DFT results

Formula; Symmetry; System; Theory; Result; experimental value
LaNbO₄ (lanthanum orthoniobate); #115; at 4 GPa; MACE-MPA-0 (machine-learned potential); volume per atom 12.4 Å³/atom; LaNbO4 (C2/c) at ambient pressure: volume = 13.95 Å³/atom (diffraction)
InGaAlP₃; #8; -1% uniaxial strain along [010]; GFN1-xTB (tight binding); "strain-induced change in total energy 0.682 meV/atom; σ_uniaxial (tensile > 0) -0.931 GPa"; -
ordered AlAs₀.₂₅Sb₀.₇₅; #8; +1.5% biaxial strain in the (010) plane, other dimensions held; DFT-PBEsol; "hole eff. mass (directional harmonic avg.) 0.166 m_e; strain-induced change in total energy 5.073 meV/atom; average in-plane stress (tensile positive) 1.947 GPa"; -
Ag; Im-3m; -; GFN1-xTB (tight binding); volume per atom 19.1 Å³/atom; Ag (Fm-3m): volume = 17.05 Å³/atom (293 K, diffraction)